We ran r²SCAN on Au$_{5}$Zn$_{3}$ [P4/mmm, #123] (at 5 GPa) and found that its density of states within about 0.2 eV of the Fermi energy is 0.224 states/eV per atom.
When W2Mo2CrN5 [P3m1] (-0.75% uniaxial strain along [0001]) is calculated with GAM, the density of states within about 0.2 eV of the Fermi energy is 0.704 states/eV per atom, the strain energy is 1.115 meV/atom and the uniaxial normal stress (compression negative) is -4.418 GPa.
When In$_{3}$Se$_{4}$ [R-3m, #166] is calculated with optB88-vdW, the density of states within about 0.2 eV of the Fermi energy is 0.164 states/eV per atom.
We ran SCAN on CaSc2FeS6 [R-3] and found that its magnetization M is 0.2 μB per atom.
When ZrSi$_{5}$N$_{8}$ [F-43m, #216] (at the lattice parameters of GeSi$_{5}$N$_{8}$) is calculated with GGA-PBEsol, the wavenumber of the lowest-lying optical phonon at the Brillouin zone centre (negative if imaginary) is 233.1 cm^-1, the mean electronic dielectric constant ε$_{∞}$ is 6.225, the long-wavelength index of refraction (isotropic average) is 2.495 and the optical birefringence (extraordinary minus ordinary) is 0.000.
When Ca$_{3}$NiO$_{4}$ [R-3c, #167] is calculated with r²SCAN, the largest atomic spin magnetic moment is 1.369 μ_B.
In the lab, KCO2H (Cmcm) shows a formation enthalpy of -679.7 kJ/mol, or -1.409 eV/atom (298.15 K, critically evaluated thermochemical data). When KCO$_{2}$H [Cmcm, #63] is calculated with HSE06, the formation energy is -1.3 eV per atom.
We ran PET-MAD-S 1.6 (machine-learned potential) on In$_{2}$BiS$_{4}$ [Imma, #74] (+3% strain applied along the [010] axis) (remark: doubtful: it relaxed to a cell whose proportions differ from the given one's by over 8%) and found that its average volume per atom is 26 Å³ per atom.
We ran GGA-PBEsol on Sr$_{3}$Si$_{2}$SnGe [Imm2, #44] and found that its average volume per atom is 27 Å³ per atom.
We ran LDA on a two-dimensional (2D) nanosheet of Nb$_{2}$S$_{3}$Te and found that its computed bandgap is 0.0 eV.
When VMn$_{2}$ [Fd-3m, #227] is calculated with GGA-PBEsol, the density of states within about 0.2 eV of the Fermi energy is 1.752 states/eV per atom, the Hill shear modulus is 88.36 GPa, the VRH Young's modulus is 239.2 GPa, the c$_{11}$ is 346.8 GPa, the c$_{12}$ is 234.7 GPa and the c$_{44}$ is 119.9 GPa.
We ran r2SCAN+D3(BJ)-ATM on Ta$_{3}$AgAu [Cm, #8] and found that its density of states within about 0.4 eV of the Fermi energy is 0.553 states/eV per atom and its energy relative to the I4mm ordering is -1.325 meV/atom.